Calculated properties

We ran SevenNet-0 (machine-learned potential) on the hafnium tantalum tungsten carbide Hf2Ta3WC6 (space group Cm, no. 8) and found that its V/N is 11.5 Å³/atom. When intermetallic CoAg (space group R-3m, no. 166) is calculated with EAM (force field), the V/N is 14.3 Å³/atom. When GaAlSb2 (space group Cm) is calculated with GGA-PBEsol, the V/N is 28.9 Å³/atom. We ran GGA-PBEsol on LaSnAlTiO6 (space group F-43m, no. 216) and found that its V/N is 11.3 Å³/atom. We ran PET-OMat-S (machine-learned potential) on the lithium cobalt tantalum oxide Li2Co3TaO8 (space group R-3m, no. 166) and found that its V/N is 9.9 Å³/atom. We ran GGA-PBEsol on Re5FeSn2 (space group Amm2) (at 15 GPa) and found that its V/N is 14.7 Å³/atom. When the sodium copper palladium fluoride Na4CuPdF8 (space group P-1, no. 2) (-1.2% biaxial strain in the (001) plane) is calculated with GGA-PBEsol, the V/N is 12.7 Å³/atom. We ran PET-OMAD-S (machine-learned potential) on the barium aluminum zirconium oxide BaAl2ZrO6 (space group R32, no. 155) (at 3 GPa) and found that its V/N is 10.6 Å³/atom. We ran PBE+D4 on the silver lithium antimonide AgLi2Sb (space group Fm-3m, no. 225) and found that its V/N is 17.0 Å³/atom. In the lab, AgLi2Sb (F-43m) shows a volume of 17.83 Å³/atom (diffraction). We ran PET-OMat-S (machine-learned potential) on intermetallic TiCoCuAl (space group P4mm, no. 99) (-0.8% biaxial strain in the (001) plane) and found that its V/N is 13.1 Å³/atom. When the scandium indium aluminum nitride Sc5InAlN7 (space group Cm, no. 8) (-0.8% biaxial strain in the (001) plane) is calculated with GGA-PBEsol, the V/N is 10.9 Å³/atom. When L10 FePd (no spin) is calculated with GGA-PBEsol, the V/N is 12.4 Å³/atom. We ran rev-vdW-DF2 on PtWS2Te2 (space group P3m1) and found that its V/N is 22.0 Å³/atom. When NbPbC2 (space group P-3m1) is calculated with GGA-PBEsol, the V/N is 16.4 Å³/atom. When Ba2HfVS6 (space group P-3m1) is calculated with GGA-PBE, the V/N is 24.0 Å³/atom. When the sodium fluoride NaF (space group Pm-3m, no. 221) is calculated with GGA-PBE, the V/N is 11.7 Å³/atom. As measured, NaF (Fm-3m) has a volume of 12.44 Å³/atom (303 K, diffraction). We ran GGA-PBE on intermetallic TbPr2Ru8Fe3 (space group Immm, no. 71) and found that its V/N is 17.3 Å³/atom. When the gallium aluminum antimonide Ga5AlSb6 (space group Cm, no. 8) is calculated with revPBE, the V/N is 31.2 Å³/atom. We ran PBEsol+D3(BJ) on the zinc telluride ZnTe (space group F-43m, no. 216) (-1% biaxial strain in the (110) plane) and found that its V/N is 26.4 Å³/atom. In experiments on unstrained ZnTe (F-43m), the volume is 28.22 Å³/atom (diffraction). We ran WC on intermetallic RuFe (space group Pm-3m, no. 221) and found that its V/N is 12.5 Å³/atom. We ran PET-OMat-S (machine-learned potential) on body-centered cubic Ir and found that its V/N is 15.1 Å³/atom. Measurements on Ir (Fm-3m) find a volume of 14.15 Å³/atom (diffraction). When the strontium zirconium titanium oxide Sr3ZrTi2O9 (space group P4/mmm, no. 123) (+1.6% biaxial strain in the (001) plane) is calculated with MACE-MPA-0 (machine-learned potential), the V/N is 13.5 Å³/atom. When In2GaAl2P5 (space group Cm) (+0.75% biaxial strain in the (100) plane) is calculated with GFN1-xTB (tight binding), the V/N is 23.5 Å³/atom. When body-centered cubic Ta is calculated with AM05, the V/N is 17.7 Å³/atom. Measurements on it find a volume of 18.06 Å³/atom (diffraction). When the silver copper sulfide AgCuS (space group Cmcm, no. 63) (+1.5% biaxial strain in the (001) plane) is calculated with GGA-PBE, the V/N is 19.5 Å³/atom. Experiment gives unstrained AgCuS (Cmcm) a volume of 18.00 Å³/atom (diffraction). When the rubidium vanadium chloride RbVCl3 (space group P63/mmc, no. 194) (+2.25% biaxial strain in the (0001) plane) is calculated with GGA-PBE, the V/N is 28.7 Å³/atom. In experiments on unstrained RbVCl3 (P63/mmc), the volume is 25.77 Å³/atom (diffraction). We ran DFT-LDA on tetragonal CuI (-2% uniaxial strain along [110]) and found that its V/N is 24.5 Å³/atom. When unstrained CuI (F-43m) is measured, the volume is 29.08 Å³/atom (diffraction). We ran PET-MAD-S 1.6 (machine-learned potential) on Cu3NF3 (space group Pm-3m, no. 221) and found that its V/N is 10.3 Å³/atom. We ran DFT-LDA on intermetallic PtCu3Sn4 (space group P2/m, no. 10) (-2% biaxial strain in the (010) plane) and found that its V/N is 18.1 Å³/atom. When ordered In0.5Al0.5P0.25Sb0.75 (space group Pmm2, no. 25) is calculated with GGA-PBE, the V/N is 30.4 Å³/atom. When ordered W0.5Mo0.5S2 (space group P-6m2, no. 187) is calculated with PBE+D3(BJ), the V/N is 17.3 Å³/atom. We ran vdW-DF-cx on face-centered cubic Nb and found that its V/N is 18.3 Å³/atom. As measured, Nb (Im-3m) has a volume of 18.07 Å³/atom (diffraction).